Calculated properties

## MgCd2Te3 [I-4m2]
HSE06@PBE results
calculated smallest direct gap: 1.793 eV

## YNbO4 [P-4m2], at 6 GPa
GW (G₀W₀@PBE) results
calculated smallest direct gap: 3.162 eV
observed: YNbO4 (monoclinic fergusonite, C2/c) at ambient pressure: band gap = 4.56 eV (powder, 300 K, diffuse reflectance)

## Al2B2N3As [Pmm2]
DFT-LDA results
calculated smallest direct gap: 1.345 eV

## Li5SbO5 [C2/m], -3% uniaxial strain along [001]
GGA-PBE results
calculated smallest direct gap: 2.676 eV

## In8Te2Se5S, atomically thin sheet
HSE06@PBE results
calculated smallest direct gap: 2.240 eV

## KBaZrNbO6 [F-43m]
HSE results
calculated smallest direct gap: 3.684 eV

## gahnite (ZnAl2O4), +1.2% biaxial strain in the (001) plane
r²SCAN results
calculated smallest direct gap: 4.679 eV

## HgZn2SeTe2 [P3m1], at 6 GPa
B3LYP results
calculated smallest direct gap: 0.975 eV